We ran PBE on Ru₂Ti₃ in I4/mmm, tetragonal and found that its atomic volume is 15.0 A^3/atom. We ran r2SCAN on NaSnSi in P4/nmm, tetragonal and found that its minimum optical phonon frequency ω_min at the Γ point (imaginary modes negative) is 58.69 cm⁻¹. When TaIrCu2 in P4/mmm is calculated with PBEsol, the atomic volume is 13.8 A^3/atom. When MgAuSn in P63mc (on the lattice of YAuSn) is calculated with PBEsol, the room-temperature resistivity is 22.6 micro-ohm cm. Experimentally, Rh (Fm-3m) has a band gap of 0 eV (a metal, no gap). We ran LDA (VWN) on Rh in Fm-3m and found that its calculated band gap is 0.00 eV. When Ga0.5In0.5Sb (alloy, F-43m) is measured, the band gap is 0.34 eV. When CuAu-ordered Ga₀.₅In₀.₅Sb is calculated with PBE, the calculated band gap is 0.00 eV. Experiment gives TaP (I41md) at ambient pressure a highest zone-centre phonon of 411 cm⁻¹ (single crystal, Raman at room temperature). We ran PBEsol on tantalum monophosphide in I4₁md, tetragonal (pressurized to 8 GPa) (remark: without LO-TO splitting) and found that its top zone-centre optical mode is 426 cm⁻¹. When CaRu2Ge2 in I4/mmm is calculated with TPSS, the atomic volume is 18.2 A^3/atom. We ran HSE06@PBE on ZnSiN2 in P3m1 (+2% biaxial strain in the (0001) plane, other dimensions held) and found that its calculated band gap is 2.02 eV. When ordered Cs₀.₅Rb₀.₅Br in P4/mmm, tetragonal is calculated with PET-OMAD-S (machine-learned potential), the v_t (polycrystal) is 1.296 km/s and the elastic-constant Debye temperature T_D is 122.2 K. We ran PBEsol on ilmenite-type magnesium metatitanate (pressurized to 2.5 GPa) and found that its ΔV/V is -1.396 %. When unstrained K (Im-3m) is measured, the volume is 71.77 Å³/atom (66 K, diffraction). We ran r2SCAN on potassium metal in Im-3m, cubic ((110) plane strained biaxially by -0.8%) and found that its atomic volume is 75.8 A^3/atom. When TiNiSi in F-43m, cubic is calculated with PBE, the shear modulus (VRH average) is 93.53 GPa, the VRH Young's modulus is 234.2 GPa, the C11 is 265.2 GPa, the C12 is 103.6 GPa and the C44 is 103.2 GPa. In the lab, V2AlC (211 MAX phase, P63/mmc) at ambient pressure shows a resistivity of 25 μΩ cm (300 K). We ran PBEsol on vanadium aluminium carbide MAX phase (pressurized to 6 GPa) and found that its room-temperature resistivity is 15.2 micro-ohm cm. When Ag2CuRu in P3m1 is calculated with PBEsol (remark: without LO-TO splitting), the top zone-centre optical mode is 239 cm⁻¹. Experimentally, Pt (Fm-3m) has a resistivity of 10 μΩ cm (bulk). When Pt in Fm-3m is calculated with PBEsol, the room-temperature resistivity is 8.3 micro-ohm cm.